Crystal	Space group	Case	Functional	Remark	V/N [A^3/atom]	observed
B8 BaO	-	ε_[1$\bar{1}$00] = -1.2%, uniaxial	SCAN	-	20	-
Ga$_{5}$Sb$_{3}$Te$_{3}$	Pmm2, no. 25	-	PET-MAD-S 1.6 (machine-learned potential)	-	31	-
TiIrRhPt	Pmmm	+1.5% uniaxial strain along [100]	PBEsol	-	14	-
Zn$_{2}$Cd$_{4}$Se$_{5}$Te	P3m1, no. 156	at 1.5 GPa	Stillinger-Weber (force field)	-	26	-
cubic Laves phase Co$_{2}$Ti	-	(110) plane strained biaxially by +2%	MEAM (force field)	-	12	unstrained Co2Ti (Fd-3m): volume 12.55 Å³/atom (diffraction)
SrRhSb	P63/mmc	-	r2SCAN+rVV10	-	26	-
Cd3HgSe4	P-43m	-	HSE06	-	29	-
K2NiF4-type Ca$_{2}$SiO$_{4}$	-	-	WC	-	11	Ca2SiO4 (P21/c): volume 12.37 Å³/atom (diffraction)
Al$_{2}$MgSe$_{4}$	Cccm, no. 66	-	r2SCAN	-	24	-
Be2SnSiAs4	I-4	+0.8% biaxial strain in the (110) plane	r2SCAN	-	21	-
CrB-type ScSi	Cmcm	at 7.5 GPa	PBEsol	-	17	-
VSe	P6$_{3}$/mmc, no. 194	-	BLYP	not the ground state	20	volume 16.59 Å³/atom (diffraction)
TiRuIrGa	F-43m	-	LDA	-	14	-
ordered SnS$_{0.4}$Te$_{0.6}$	Cm, no. 8	(001) plane strained biaxially by +1%	SevenNet-0 (machine-learned potential)	doubtful: it relaxed to a cell whose proportions differ from the given one's by over 8%	30	-
PbHgS	P3m1, no. 156	-	PBEsol	-	27	-
MoTiS$_{3}$Se	P3m1, no. 156	-	HSE06+D3(BJ)	-	18	-
Ba10CaLa	I4/mmm	-1% biaxial strain in the (100) plane	r2SCAN	-	59	-
Cu$_{2}$IrPt	Fm$\bar{3}$m, no. 225	-	TM	-	13	-
As$_{2}$SSe$_{2}$	C2/m, no. 12	-	r2SCAN+D3(BJ)	-	22	-
cubic antiperovskite Mg$_{3}$NAs	-	-	PBEsol	-	15	-
AlCuRuNb	F$\bar{4}$3m, no. 216	-	HSE06	-	14	-
AuKSe$_{2}$	P4/mbm, no. 127	(100) plane strained biaxially by -3%	optB88-vdW	-	26	unstrained AuKSe2 (P4/mbm): volume 27.16 Å³/atom (diffraction)
CaNi4S4O4	C2/m	-	HSE06	-	14	-
antiperovskite AgMn$_{3}$N	Pm$\bar{3}$m, no. 221	-	HSE06	not the ground state	14	volume 12.99 Å³/atom (diffraction)
InTi$_{2}$N MAX phase	-	-	r2SCAN	-	14	-
ordered Y$_{2}$P$_{0.5}$Sb$_{0.5}$Bi	P2/m, no. 10	-	PBEsol	-	28	-
Rb2NaCaF6	Fm-3m	at 12 GPa	HSE06	-	15	-
ordered SrSe$_{0.5}$Te$_{0.5}$	R$\bar{3}$m, no. 166	-	PET-MAD-S 1.6 (machine-learned potential)	-	34	-
Zn$_{2}$KBO$_{3}$Cl$_{2}$	R32, no. 155	-	LDA	-	19	-
MgLi$_{2}$Cl$_{4}$	Cmmm, no. 65	-	r2SCAN+D3(BJ)	-	19	-
ordered KLiSe$_{0.5}$Te$_{0.5}$	P4mm, no. 99	ε_[110] = +2.4%, uniaxial	r2SCAN	-	28	-
rhombohedral KNbO3	R3m	+1.5% uniaxial strain along [11-20]	PBEsol	-	13	unstrained KNbO3 (P4mm): volume 12.98 Å³/atom (diffraction)